SCAN+rVV10 predicts that the (11-20) face of Li2Na2P2Sr [#166] (4.4 Å slab) has an E_vac − E_VBM of 2.99 eV.
HISS+SOC predicts that the (100) surface of CsKPdH4 [I-4m2] (6.1 Å film) has an E_vac − E_VBM of 5.56 eV.
rVV10 predicts that a two-dimensional structure of Al3B5N5P3 [#8] (layer count 1) (remark: doubtful) has an E_vac − E_VBM of 5.04 eV.
HSE predicts that the (1 1 0) face of BaBiHgNa [#216] (11.3 Å slab) has an E_vac − E_VBM of 3.45 eV.
HISS gives the (0 1 0) face of O4WY [#15] (10.9 Å slab) an E_vac − E_VBM of 3.58 eV.
HSE03 gives the (11-20) surface of NaAcPo2 [R-3m] (9.6 Å film) an E_vac − E_VBM of 4.68 eV.
vdW-DF2 predicts that the (11-20) face of BeCd2S4Zn [#160] (5.8 Å slab) has an E_vac − E_VBM of 6.37 eV.
r²SCAN+D3(BJ)-ATM predicts that a sheet of YHSe2 has an E_vac − E_VBM of 6.25 eV.
GGA-PBEsol gives the (11-20) surface of MgPbF6 [R-3] (8.0 Å film) an E_vac − E_VBM of 9.30 eV.
Experimentally, Sb2Se3 (orthorhombic, Pbnm setting, Pnma) has an ionisation energy of 5.13 eV ((100) face, XPS valence band edge and secondary electron cut-off). SOGGA gives the (0 1 0) face of antimony(III) selenide [#11] (8.0 Å slab) an E_vac − E_VBM of 5.05 eV.
HSE12s gives the (1 1 0) face of BaInO5Ta [#15] (11.0 Å slab) an E_vac − E_VBM of 6.50 eV.
WC predicts that the (010) surface of Ga3Al2PAs4 [Cm] (6.0 Å film) has an E_vac − E_VBM of 5.20 eV.
DFT-LDA gives the (1 0 0) face of Al5P2Sb3 [#44] (8.3 Å slab) an E_vac − E_VBM of 5.22 eV.
vdW-DF-cx gives a (010)-oriented film of AgFO (thickness: approx. 10 Å, indexing: ordered cell) (remark: doubtful: the cell's symmetry or starting geometry may have kept it from a lower structure) an E_vac − E_VBM of 5.55 eV.
HSEsol gives the (1 0 1) face of lanthanum oxybromide [#129] (14.3 Å slab) an E_vac − E_VBM of 5.05 eV.
optPBE-vdW gives the (0 1 0) face of AsIn5PSb3 [#44] (6.7 Å slab) an E_vac − E_VBM of 4.74 eV.